When HfGe₂SiO₈ (space group #5) is calculated with HSE06@PBE, the computed band gap is 6.22 eV.
We ran WC on Ag₂Cu₇Sn₂Bi (space group #156) and found that its density of states within about 0.4 eV of the Fermi level is 0.226 states/eV per atom.
When SiGeO4 (space group I41md) (-2% uniaxial strain along [001]) is calculated with PET-MAD-S 1.6 (machine-learned potential) (remark: without LO-TO splitting), the highest zone-center phonon is 903 cm-1.
We ran LDA on MgAl₂SnO₆ (space group #155) and found that its formation energy is -2.77 eV/atom.
We ran PBEsol on CuPt-ordered In2AsSb (space group R3m) (-1.6% biaxial strain in the (11-20) plane) (remark: doubtful) and found that its density of states within about 0.2 eV of the Fermi level is 0.034 states/eV per atom.
We ran r²SCAN on Zr₄Al₃ (space group #191) (+2.4% biaxial strain in the (0001) plane) and found that its lattice constant a is 5.570 Å, its lattice constant c is 5.316 Å, its density is 5.183 g/cm³, its mean distance to the nearest neighbour is 2.811 Å, its shortest distance from Zr to its first shell of neighbours is 2.556 Å and its longest distance from Zr to its first shell of neighbours is 3.460 Å. In the lab, unstrained Zr4Al3 (P6/mmm) shows a density of 5.372 g/cm³ (X-ray density). In the lab, unstrained Zr4Al3 (Z, P6/mmm) shows a = 5.433, c = 5.39 Å.
We ran MACE-MPA-0+D3(BJ) (machine-learned potential) on Rb2GeS3 (space group C2/m) (+0.5% biaxial strain in the (100) plane) and found that its volume is 30.7 Å³/atom. As measured, unstrained Rb2GeS3 (C2/m) has a volume of 30.40 Å³/atom (296 K, diffraction).
When CdSiN₂ (space group #160) (-1% biaxial strain in the (0001) plane) is calculated with PBEsol (remark: without LO-TO splitting), the highest zone-center phonon is 1073 cm-1.
When GeZn2O3 (space group P63mc) is calculated with PBEsol, the formation energy is -1.18 eV/atom.
We ran PBEsol on Li₂Si (space group #166) (-3% uniaxial strain along [0001]) and found that its volume is 16.2 Å³/atom.
We ran r²SCAN on Be₃MgO₄ (space group #121) and found that its electron effective mass is 0.48 m_e.
We ran LDA on NaCl-type NdSe and found that its magnetic moment is 1.91 μB/atom.